Computed values

## manganese silicide [F4̄3m]
optB88-vdW results
remark: doubtful: it includes the strain energy of another functional's geometry
energy difference ΔE with respect to the P213 phase: 1075 meV atom⁻¹

## Cr₃Hf₂ZrN₆ [Amm2]
PET-OMat-S (machine-learned potential) results
K_0: 217 GPa

## spinel zinc chromite
r2SCANh results
remark: not the ground state
computed band-gap energy: 3.58 eV

## Ga₂Al₂AsSb₃ [Pm]
PBE results
mean atomic volume: 28.9 Å³/atom

## ScRu2 [P63/mmc]
r2SCAN results
lattice parameter along the a axis: 5.100 Å
c lattice constant: 8.630 Å
volumetric mass density: 8.443 g/cm^3
mean nearest-neighbour distance: 2.673 Å
measured: a = 5.195, c = 8.525 Å (MgZn2 type (C14))

## Ce2FeAlO6 [P4/mmm]
PET-OMat-S (machine-learned potential) results
min. optical phonon freq. at Γ (imag. as negative): 53.29 cm⁻¹

## Al₂TeSe [R3m]
r2SCAN+rVV10 results
ΔE_f: -0.59 eV atom⁻¹

## Mn2NF [R-3m], on the lattice of Fe2NF
PBEsol results
mean nearest-neighbour distance: 1.879 Å
⟨d⟩ from the Mn site to its 4 NNs: 1.907 Å

## melilite Sr₂FeSi₂O₇
PBE+U results
ΔE_f: -3.13 eV atom⁻¹

## chalcopyrite copper indium selenide
r2SCAN results
remark: doubtful: so small a gap may close between the k-points
computed band-gap energy: 0.03 eV
measured: band gap = 1.02 eV (chalcopyrite, 300 K)

## zinc(II) sulfide [P6₃mc], at 12 GPa, starting from the P63mc structure
PET-MAD-S 1.6 (machine-learned potential) results
H − H(R3m): 0.75 meV atom⁻¹

## TaNbS5 [I4mm]
MACE-MPA-0 (machine-learned potential) results
remark: without LO-TO splitting
maximum zone-center phonon frequency (no LO-TO splitting): 473 cm⁻¹

## VS2, sheet, -3% uniaxial strain in its plane, at right angles to a shortest lattice vector
PBEsol results
vacuum work function: 5.96 eV

## WPdGe [P6̄2m]
PW91 results
density of states N(E) averaged over approximately E_F ± 0.2 eV: 0.700 states/eV per atom

## Zr₅CN₄ [R3̄m], under 6 GPa pressure
PET-OMat-S (machine-learned potential) results
mean atomic volume: 12.0 Å³/atom

## MgHgS₂ [P4̄m2], (001) biaxial strain, ε = -1.2%
PBE results
E_strain: 1.228 meV atom⁻¹
average in-plane stress (tensile positive): -0.589 GPa

## InGaSe₂ [P3̄m1], (0001) biaxial strain, ε = -1.2%
PBE+D3(BJ) results
strain along the (0001) plane normal: 0.674 %

## Ti3VO8 [C2/m], -0.75% biaxial strain in the (100) plane
MACE-MPA-0 (machine-learned potential) results
mean atomic volume: 10.6 Å³/atom

## CuW [P4/mmm]
MACE-MPA-0 (machine-learned potential) results
mean atomic volume: 14.0 Å³/atom

## ilmenite-type LN [R3̄], under 8 GPa pressure
HSE06@PBE results
computed minimum direct band gap: 5.840 eV
measured: LiNbO3 (R3c) at ambient pressure: smallest direct gap = 4.0 eV (single crystal, 298 K, direct transition)

## ScV₂N₂Br [P6̄m2]
TPSS results
computed band-gap energy: 0.00 eV

## cubic CaRuO3 [Pm-3m]
r2SCAN results
mean atomic volume: 11.8 Å³/atom
measured: CaRuO3 (Pnma): volume = 11.29 Å³/atom (diffraction)

## chalcopyrite magnesium silicon nitride [I4̄2d], (001) biaxial strain, ε = -3.6%
CHGNet 0.3.0 (machine-learned potential) results
min. optical phonon freq. at Γ (imag. as negative): 259.0 cm⁻¹

## TiNbN₂ [P4/mmm]
PBEsol results
mean atomic volume: 10.1 Å³/atom